First-principles data

| Compound | Symmetry | System | Theory | Remark | Result | observed |
|---|---|---|---|---|---|---|
| ZrFeCo | Imma | - | r2SCAN meta-GGA | - | Wulff shape elongation 1.02; equilibrium morphology flatness 1; dominant facet family's share of the equilibrium crystal shape (ECS) area 29 %; Wulff-averaged surface energy 2.32 J/m²; E$_{f}$ of a 5 nm nanoparticle 0.048 eV atom⁻¹; Wulff shape sphericity Ψ 0.98 | - |
| sulvanite-type Cu$_{3}$TaTe$_{4}$ (100) surface | - | - | the study of adsorption in HSE06+D4 (starting from r2SCAN's structures) | at this coverage | hydrogen adsorption energy E$_{ads}$ at the HSE06-D4 level 0.93 eV | - |
| LiBSe$_{2}$ | I$\bar{4}$2d | - | r2SCAN meta-GGA | - | calculated band gap 2.42 eV | - |
| Pb$_{2}$TeO$_{5}$ | C2/c | - | r2SCAN+rVV10 | - | atomic volume 14.6 Å^3/atom | volume = 14.66 Å³/atom (diffraction) |
| cristobalite SiO$_{2}$ | P4$_{1}$2$_{1}$2 | Na in an interstitial position | r2SCAN, against HSE06's band edges | - | donor depth below E$_{c}$ 1.58 eV; depth ΔE of the deepest defect level from the closer of E$_{c}$ and E$_{v}$ 1.58 eV | - |
| CuZn$_{2}$InSe$_{4}$ (102) surface | I$\bar{4}$2m | - | the study of adsorption in HSE06+D4 (starting from r2SCAN's structures) | - | adsorption energy E$_{ads}$ of CO calculated using HSE06 with the D4 dispersion correction -0.67 eV | - |
| Fe$_{4}$Co$_{8}$Ga$_{3}$Si | Pm$\bar{3}$m | - | r2SCAN meta-GGA | - | magnetic moment per atom 1.32 μB per atom | - |
| MgZn$_{2}$Se$_{3}$ | Cc | - | a calculation of effective masses (r2SCAN on HSE06's structure, without spin-orbit coupling) | - | magnitude of the exchange splitting of the conduction band edge 0.00 eV; vertical energy gap from the conduction band edge to the next band up 1.26 eV; minimum splitting between the top two valence bands near the VBM 0.00 eV; minimum eigenvalue of the hole effective-mass tensor 0.73 m₀; highest hole effective mass in any crystal direction 0.97 m₀; splitting between the spin-up and spin-down valence band maxima 0.00 eV | - |
| CsInI2 | P2_1/m, monoclinic | - | HSE06 hybrid DFT | - | calculated band gap 3.30 eV | - |
| CrCoPt2 | P4/mmm | - | r2SCAN meta-GGA | - | ΔH$_{f}$ -0.28 eV atom⁻¹ | - |
| HfCuGe$_{2}$ (112) surface | P4/nmm | - | RPBE | on (112), C next to Cu, O to Hf | ΔE‡(CO$_{2}$* dissociation, RPBE) 0.44 eV; dissociative adsorption barrier of gas-phase CO$_{2}$ (RPBE) 0.223 eV; CO$_{2}$ dissociation TS energy (RPBE) 0.22 eV | - |
| Ca2CoIrO6 | P21/c | - | r2SCAN meta-GGA | - | shear modulus 70 GPa; elastic modulus 183 GPa | - |
| ZnTe (331) surface | F$\bar{4}$3m | - | r2SCAN meta-GGA | may be polar | γ$_{surf}$ 0.48 J/m² | ZnTe (F-43m): surface energy = 0.56 J/m² ((110) face, fracture energy, fracture experiments) |
| Zr$_{6}$P$_{2}$O (310) surface | C2/m | - | r2SCAN meta-GGA | - | workfunction 3.70 eV | - |
| Y$_{2}$Co$_{3}$Si (01$\bar{1}$2) surface | R$\bar{3}$m | without spin polarization | DFT (PBEsol) | - | workfunction 3.37 eV | - |
| Ti$_{5}$VC$_{6}$ | C2/m | B in an interstitial position | r2SCAN meta-GGA | - | B–host binding energy for a single guest atom -1.53 eV; volume change on inserting one B atom 8.1 Å3; total magnetic moment of the cell with one extra B atom relative to the pristine cell 0.00 Bohr magnetons | - |
| SnSi$_{2}$O$_{6}$ | C2/c | - | DD-r2SCANH with spin-orbit coupling | - | calculated band gap 7.42 eV | - |
| Ni$_{8}$Co$_{3}$Sn(PO$_{4}$)$_{8}$ | P1 | - | r2SCAN+U | - | bulk modulus B$_{0}$ 99 GPa | - |
| Li$_{5}$GaGe$_{2}$O$_{8}$ (021) surface | P2$_{1}$ | - | r2SCAN meta-GGA | - | γ$_{surf}$ 0.91 J/m² | - |
| Nb$_{2}$Se$_{3}$ | P2$_{1}$/m | - | r2SCAN+rVV10 | - | calculated band gap 0.00 eV | band gap = 0 eV (a metal, no gap) |
| TiWRe$_{2}$ | Fm$\bar{3}$m | - | r2SCAN meta-GGA | - | calculated band gap 0.00 eV | - |
| C1b MnAuSn | - | - | r2SCAN meta-GGA | - | magnetic moment per atom 1.40 μB per atom | saturation moment per atom = 1.267 μB (saturation magnetisation) |
| Ag$_{2}$SiP$_{2}$ | I$\bar{4}$2d | neutral missing Ag atom, under silver-rich conditions | r2SCAN meta-GGA | - | defect formation energy 0.63 eV | - |
| CaAg$_{6}$Ga$_{2}$ (102) surface | P4/mmm | - | r2SCAN meta-GGA | on (102), N nearest to Ca and Ga, H to Ga | r2SCAN NH$_{3}$(g) dissociative chemisorption barrier 0.58 eV; r²SCAN barrier height ΔE‡ for dissociating adsorbed NH$_{3}$ 1.45 eV; DFT-r2SCAN transition-state energy for bond cleavage in NH$_{3}$ 0.581 eV | - |